{"compound": "NaSrMnO3", "space_group": "No. 64", "method": "PBE+U", "net magnetic moment μ [μB per atom]": 0.67}
{"compound": "Mn2SSe", "space_group": "R-3m", "system": "spins alternating (0001) planes", "method": "GGA-PBE", "net magnetic moment μ [μB per atom]": 0.00}
{"compound": "gadolinium oxybromide", "space_group": "No. 129", "system": "(001) in-plane biaxial strain of -1%", "method": "DFT-LDA", "net magnetic moment μ [μB per atom]": 2.33}
{"compound": "MgCd2CuO4", "space_group": "No. 156", "method": "PBEsol+U", "net magnetic moment μ [μB per atom]": 0.13}
{"compound": "Sr3VMnO8", "space_group": "No. 160", "method": "LDA+U", "net magnetic moment μ [μB per atom]": 0.15}
{"compound": "MnPtAgGe", "space_group": "No. 216", "method": "r2SCAN+rVV10", "net magnetic moment μ [μB per atom]": 1.09}
{"compound": "Cr2HF", "space_group": "No. 115", "method": "r²SCAN", "remark": "not the ground state", "net magnetic moment μ [μB per atom]": 1.55}
{"compound": "GeVCSn", "space_group": "No. 115", "method": "DFT-LDA", "net magnetic moment μ [μB per atom]": 0.18}
{"compound": "CoPd", "space_group": "No. 166", "system": "(10-10) in-plane biaxial strain of -1.5%", "observed": "unstrained CoPd (alloy, Fm-3m): saturation moment per atom 1.165 μB (magnetic induction)", "method": "WC", "net magnetic moment μ [μB per atom]": 1.08}
{"compound": "VSnO4", "space_group": "No. 65", "system": "+3.6% shear deformation between [100] and [001]", "method": "revTPSS", "net magnetic moment μ [μB per atom]": 0.17}
{"compound": "CdMnSeTe", "space_group": "No. 8", "system": "under uniaxial strain of -0.75% in the [100] direction", "method": "HSE", "net magnetic moment μ [μB per atom]": 0.00}
{"compound": "Fe2IrAl", "space_group": "No. 123", "method": "GGA-PBEsol", "net magnetic moment μ [μB per atom]": 1.00}